{"compound": "Be2CdSe3", "space_group": "Fdd2", "method": "r2SCAN", "theoretical band gap [eV]": 2.90}
{"compound": "LuHOSe", "space_group": "P2₁/m", "system": "(010) surface, film 7.8 angstroms in thickness", "method": "SCAN", "theoretical band gap [eV]": 3.07}
{"compound": "TaPt", "space_group": "P4/mmm", "system": "(110) surface, film 9.9 angstroms in thickness", "method": "r2SCAN", "theoretical band gap [eV]": 0.00, "measured": "bulk TaPt (phase not stated): band gap 0 eV (a metal, no gap)"}
{"compound": "Fe5Co2Pt2Ni", "space_group": "P4mm", "system": "(110) surface, 3.8 Å film", "method": "r2SCAN+rVV10", "theoretical band gap [eV]": 0.00}
{"compound": "EuFeO₃", "space_group": "Pnma", "method": "HSE06", "remark": "not the ground state; doubtful: the run may have ended in a false, metastable or unconverged electronic or spin state", "theoretical band gap [eV]": 0.00, "measured": "EuFeO3 (Pnma): band gap 2.31 eV (nanostructure, diffuse reflectance)"}
{"compound": "Sc₃Rh₄Cu", "space_group": "R3̄m", "method": "HSE06", "theoretical band gap [eV]": 0.00}
{"compound": "Sr₂InReO₆", "space_group": "P2₁/c", "method": "r2SCAN", "remark": "doubtful: the gap is so narrow that the bands may be crossed or inverted", "theoretical band gap [eV]": 0.13}
{"compound": "In₃Te", "space_group": "P4/mmm", "system": "(110) surface, film 13.9 angstroms in thickness", "method": "HSE03", "theoretical band gap [eV]": 0.00}
{"compound": "aluminum thiophosphate", "space_group": "C2/m", "system": "atomically thin sheet, 2 layers thick", "method": "HSE06+D3", "theoretical band gap [eV]": 3.27}
{"compound": "Sc₂Se", "system": "(100) slab, about 7 Å thick, with indium in place of the outermost scandium", "method": "HSE06", "theoretical band gap [eV]": 0.00}
{"compound": "Ga₅PAs₄", "space_group": "I4̄m2", "method": "SCAN+rVV10", "theoretical band gap [eV]": 0.87, "measured": "GaP0.2As0.8 (alloy, F-43m): band gap 1.65 eV (300 K, direct, electroreflectance)"}
{"compound": "Co₃Si₂", "space_group": "P3̄m1", "system": "(0001) surface, film 9.3 angstroms in thickness", "method": "PBEsol", "theoretical band gap [eV]": 0.00}